Computed values

* AlN [F4̄3m]: AFQMC volume 10.5 Å³/atom [measured: AlN (P63mc): volume 10.43 Å³/atom (diffraction)]
* BaSrCo₃O₅ [Imm2]: PBEsol volume 12.6 Å³/atom
* ordered WSe₀.₅Te₁.₅ [Pmc2₁]: rVV10 volume 25.4 Å³/atom
* CaTi2Ir3 [P4/mmm]: PBEsol volume 16.2 Å³/atom